GW (G0W0 from PBE) predicts that MgZnO$_{2}$ (P$\bar{4}$m2, No. 115) (+1.5% biaxial strain in the (001) plane) has a theoretical smallest valence-to-conduction band gap at the same k-point of 3.559 eV. As measured, MgZnO2 (alloy, P63mc) has a band gap of 4.5 eV (film).

DFT (PBE) gives W$_{6}$ZnSiSe$_{6}$ (P$\bar{6}$, No. 174) a cell length a of 8.297 Å, a unit cell dimension c of 4.601 Å, a ρ$_{calc}$ of 10.11 g/cm3, an average nearest-neighbor distance of 2.677 Å, a d$_{min}$(Zn–first shell) of 3.043 Å and a longest center-to-vertex distance in the Zn coordination polyhedron of 3.446 Å.

DFT (r2SCAN) predicts that Na$_{4}$NiFe$_{2}$O$_{6}$ (C2/m, No. 12) has a highest spin magnetic moment among all atomic sites of 2.710 Bohr magnetons.

DFT-LDA predicts that monoclinic Cr$_{3}$Se$_{4}$ (-2% uniaxial strain along [010]) has a total magnetic moment per atom of 1.34 Bohr magnetons per atom.

hybrid DFT (HSE06) gives 19H-silicon carbide (P3m1, No. 156) a theoretical smallest valence-to-conduction band gap at the same k-point of 4.115 eV. Experimentally, SiC (3C, F-43m) has a smallest direct gap of 6.0 eV (298 K).

DFT (PBEsol) predicts that Sc$_{2}$InGaO$_{6}$ (R3, No. 146) (remark: doubtful) has a m$_{h}$* (harmonic average over directions) of 1.767 mₑ.

PET-OMAD-S (machine-learned potential) gives a sheet of MoS2 (-1.6% biaxial strain in its plane) a strain energy of 7.429 meV/atom and an average in-plane stress σ$_{2D}$ (+ tensile, − compressive) of -2.711 N/m.

hybrid DFT (HSE06) predicts that zirconium titanate (P2/c, No. 13) (+1% biaxial strain in the (010) plane) has a theoretical smallest valence-to-conduction band gap at the same k-point of 4.482 eV. In experiments on unstrained ZrTiO4 (alloy, Pbcn), the band gap is 3.65 eV (diffuse reflectance at room temperature).

PET-OMAD-S (machine-learned potential) predicts that hafnium ditelluride (Fd$\bar{3}$m, No. 227) has a lowest ω$_{opt}$(Γ) (< 0 if imaginary) of 51.86 cm^-1.

PET-OMat-S (machine-learned potential) predicts that rhombohedral BiFeO3 (R3c) (at 15 GPa) has a cell volume per atom of 10.8 Å³ per atom. In the lab, BiFeO3 (R3c) at ambient pressure shows a volume of 12.48 Å³/atom (diffraction).

DFT (PBE) gives EuGa$_{2}$Al$_{2}$ (I4/mmm, No. 139) a cell volume per atom of 20.3 Å³ per atom.

DFT (PBEsol) predicts that manganese selenide (P6$_{3}$/mmc, No. 194) (+1% biaxial strain in the (10-10) plane) has a total magnetic moment per atom of 0.00 Bohr magnetons per atom.

r²SCAN+rVV10 gives BaCaZr$_{2}$O$_{6}$ (Amm2, No. 38) a theoretical energy band gap of 3.93 eV.

DFT (PBE) gives chromium(II,III) fluoride (C2/c, No. 15) (-2.25% uniaxial strain along [010], other dimensions held) an average nearest-neighbor distance of 1.932 Å, a d$_{min}$(Cr–first shell) of 1.908 Å and a longest center-to-vertex distance in the Cr coordination polyhedron of 1.987 Å.

DFT (PBE) gives LiAgCl$_{2}$ (P4/mmm, No. 123) a cell length a of 3.866 Å, a unit cell dimension c of 5.466 Å, a ρ$_{calc}$ of 3.775 g/cm3 and an average nearest-neighbor distance of 2.733 Å.

PBE+D3(BJ) gives W$_{4}$SSe$_{7}$ (P3m1, No. 156) (-2% biaxial strain in the (0001) plane) a cell length a of 3.195 Å, a unit cell dimension c of 25.59 Å, a ρ$_{calc}$ of 9.694 g/cm3, an average nearest-neighbor distance of 2.502 Å, a d$_{min}$(S–first shell) of 2.409 Å and a longest center-to-vertex distance in the S coordination polyhedron of 2.409 Å.

MACE-MPA-0 (machine-learned potential) gives PtNiGeSi (P2$_{1}$/m, No. 11) (+2% uniaxial strain along [100]) a strain energy of 2.359 meV/atom and an applied uniaxial stress (σ > 0 for tension) of 2.537 GPa.

DFT (PBE) predicts that AsNbO4 (Cmmm) (remark: doubtful: the gap is so narrow that the bands may be inverted) has an average electron effective mass of 0.20 mₑ.

MACE-MPA-0 (machine-learned potential) predicts that GeBiSbS4 (I-4m2) has a cell volume per atom of 24.1 Å³ per atom.

DFT (PBE) gives YScN$_{2}$ (P3m1, No. 156) (+3% uniaxial strain along [0001]) a mean transverse strain ε$_{trans}$ of -0.506 %.

PET-OMat-S (machine-learned potential) predicts that orthorhombic calcium hafnate (Pnma, No. 62) has a cell volume per atom of 12.9 Å³ per atom.

optB88-vdW predicts that Ga$_{2}$AlN$_{3}$ (Immm, No. 71) (+1% uniaxial strain along [001], other dimensions held) has an average electron effective mass of 0.28 mₑ.

GW (G0W0 from PBE) gives β-quartz silica (+3% biaxial strain in the (10-10) plane) a theoretical smallest valence-to-conduction band gap at the same k-point of 8.572 eV. In the lab, unstrained SiO2 (P42/mnm) shows an optical gap of 8.75 eV (single crystal, 290 K, optical absorption threshold).

PBE+D3 predicts that In2GaAsSb2 (Imm2) (+2.25% uniaxial strain along [010], other dimensions held) has a theoretical energy band gap of 0.00 eV.

DFT (PBE) predicts that Al$_{4}$P$_{2}$NSb (Pmm2, No. 25) has a lowest ω$_{opt}$(Γ) (< 0 if imaginary) of 76.26 cm^-1.

DFT (PBE) gives Re$_{4}$Se$_{3}$Te$_{5}$ (Pm, No. 6) a mean density of states in a window of roughly ±0.4 eV centred on E$_{F}$ of 0.318 states/eV per atom.

HSE06@PBE predicts that GaNbC$_{2}$ (P6$_{3}$mc, No. 186) (-1.5% biaxial strain in the (11-20) plane) has a theoretical energy band gap of 0.89 eV.

DFT (PBE) predicts that TiAu$_{2}$ (I4/mmm, No. 139) (+1.6% biaxial strain in the (001) plane) (remark: without LO-TO splitting) has a highest Γ-point phonon frequency of 192 cm^-1.

HSE06@PBE predicts that BeCd$_{4}$Se$_{2}$Te$_{3}$ (Cm, No. 8) (-1% uniaxial strain along [001]) has a theoretical energy band gap of 1.36 eV.

DFT-LDA gives Ti$_{3}$NbO$_{8}$ (P2/m, No. 10) (remark: doubtful) a mean density of states in a window of roughly ±0.4 eV centred on E$_{F}$ of 0.339 states/eV per atom.

DFT (PBEsol) predicts that Cr3MoO12 (I4mm) (on the lattice of W3MoO12) (remark: doubtful) has an average nearest-neighbor distance of 1.744 Å and an average distance from the Cr site to its 5 nearest neighbors of 1.825 Å.

DFT (PBEsol) predicts that LaZn$_{2}$Pt$_{3}$ (Cmmm, No. 65) (+0.8% uniaxial strain along [010]) has a longest center-to-vertex distance in the Pt coordination polyhedron of 3.383 Å and a mean transverse strain ε$_{trans}$ of -0.298 %.